{"compound": "KNiTiF7", "space_group": "Cmcm", "method": "r²SCAN", "net magnetic moment [μB per atom]": 0.20}
{"compound": "CoPd", "space_group": "C2/m", "method": "GGA-PBEsol", "net magnetic moment [μB per atom]": 1.11, "expt.": "CoPd (Fm-3m): saturation moment per atom 1.16 μB (extrapolated to 0 K and infinite field, magnetic induction)"}
{"compound": "Bi3CoO6", "space_group": "P1", "method": "r²SCAN", "net magnetic moment [μB per atom]": 0.00}
{"compound": "olivine LiCoPO4", "method": "PBE+U", "net magnetic moment [μB per atom]": 0.00, "expt.": "saturation moment per atom 0.5143 μB (olivine, orthorhombic, along b, pulsed-field magnetization)"}
{"compound": "Zr3VO8", "space_group": "Pm-3m", "system": "at 8 GPa", "method": "GGA-PBEsol", "net magnetic moment [μB per atom]": 0.08}
{"compound": "Rb2LiNi3F12", "space_group": "C2/m", "method": "PBE+U", "net magnetic moment [μB per atom]": 0.06}
{"compound": "Gd2Cu2Pb", "space_group": "P4/mbm", "method": "PBE+U", "net magnetic moment [μB per atom]": 0.00}
{"compound": "NaCoCl3", "space_group": "Cmcm", "system": "+1.6% biaxial strain in the (001) plane, other dimensions held", "method": "GGA-PBEsol", "net magnetic moment [μB per atom]": 0.60}